Q: What does PET-OMat-S (machine-learned potential) give for Ga4SeS3 (space group Pm) (remark: without LO-TO splitting)?
A: The highest phonon wavenumber at q = 0 (without LO–TO splitting) is 358 cm-1.

Q: What does PBE+D3(BJ) give for chalcopyrite silver aluminum diselenide ((110) in-plane biaxial strain of +3%, no out-of-plane cell relaxation) (remark: without LO-TO splitting)?
A: The highest phonon wavenumber at q = 0 (without LO–TO splitting) is 340 cm-1.

Q: What does PBE give for zinc blende gallium(III) nitride (remark: without LO-TO splitting)?
A: The highest phonon wavenumber at q = 0 (without LO–TO splitting) is 513 cm-1.
Experiment gives it a highest zone-centre phonon of 552 cm⁻¹.

Q: What does PBE give for ZnCd3Te4 (space group P-43m) (-1.2% uniaxial strain along [110]) (remark: without LO-TO splitting)?
A: The highest phonon wavenumber at q = 0 (without LO–TO splitting) is 199 cm-1.

Q: What does GFN1-xTB (tight binding) give for BP (space group P-6m2) (-2% biaxial strain in the (0001) plane) (remark: without LO-TO splitting)?
A: The highest phonon wavenumber at q = 0 (without LO–TO splitting) is 1020 cm-1.
Measurements on unstrained BP (zinc blende, F-43m) find a highest zone-centre phonon of 794 cm⁻¹ (300 K, Raman scattering).

Task: estimate the SevenNet-l3i5 (machine-learned potential) result for SnGe2S3 (space group I4/mmm) (remark: without LO-TO splitting).
Answer: highest phonon wavenumber at q = 0 (without LO–TO splitting) 225 cm-1

Q: What does WC give for Cs2LiSbI6 (space group Fm-3m) (at a pressure of 6 GPa) (remark: without LO-TO splitting)?
A: The highest phonon wavenumber at q = 0 (without LO–TO splitting) is 372 cm-1.

Q: What does PBEsol give for BAlAsBi (space group P3m1) (using the BAlAsSb cell parameters) (remark: without LO-TO splitting)?
A: The highest phonon wavenumber at q = 0 (without LO–TO splitting) is 488 cm-1.